In3GaAs3Sb in R3m, neutral Ga vacancy, 32-atom cell; r²SCAN; mean outward relaxation of the nearest neighbours around the defect: -0.224 Å; maximum atomic displacement in the host lattice: 0.354 Å
tantalum chromium nitride TaCrN in P31m, No. 157, (10-10)-oriented surface, 8.7 Å film; HISS; computed band gap E_g: 0.00 eV
hafnium iridium boride HfIr3B4 in P63/m, No. 176, neutral Ir(Hf), 32-atom cell; PBEsol; DOS near E_F (about ±0.4 eV): 0.263 states/eV per atom
Co2Pd2PtMn4 in C2/m; PBEsol+DMFT; computed band gap E_g: 0.00 eV
lanthanum iridium phosphide La3Ir4P4 in Immm, No. 71, Au(Ir) (4-fold site), 1 in 12; HSE06; substitution energy E_sub: 1.95 eV
vanadium telluride V2Te9 in C2/c, No. 15, neutral F(i), 44-atom cell, from the pure elements; r2SCAN+D3(BJ)-ATM (remark: doubtful: it includes the strain energy of another functional's geometry); energy of formation: -2.83 eV
magnesium copper gallium sulfide Mg2CuGaS4 in I-42m, No. 121, Pt(Cu), 1 in 5; r2SCAN+D3(BJ); total spin moment per cell: 1 μB; maximum spin magnetic moment on a single atom: 0.490 μB
orthorhombic Ba2In2O5; optB86b-vdW; computed largest gap near E_F: 0.941 eV; computed HOMO-LUMO energy gap ΔE_HL: 0.941 eV; vs experiment: optical gap = 2.94 eV (at an unstated temperature, by diffuse reflectance spectroscopy, on a polycrystal)
sodium copper zirconium sulfide Na2Cu2ZrS4 in C2/m, No. 12, (001)-oriented surface, 19.5 Å film; mBEEF; ionisation energy: 2.96 eV
PtAu4Ag in Cmc21, neutral Ag-on-Pt antisite, 36-atom cell, from the pure elements; PBEsol (remark: doubtful); energy of formation: -0.22 eV
titanium ruthenium nickel silicide TiRu2NiSi2 in P4mm, No. 99; LDA; DOS near E_F (about ±0.4 eV): 0.667 states/eV per atom
(11-20)-oriented intermetallic Sc4PdZnGa2 surface in R-3m, No. 166, 9.3 Å film; r²SCAN; work function Φ: 3.73 eV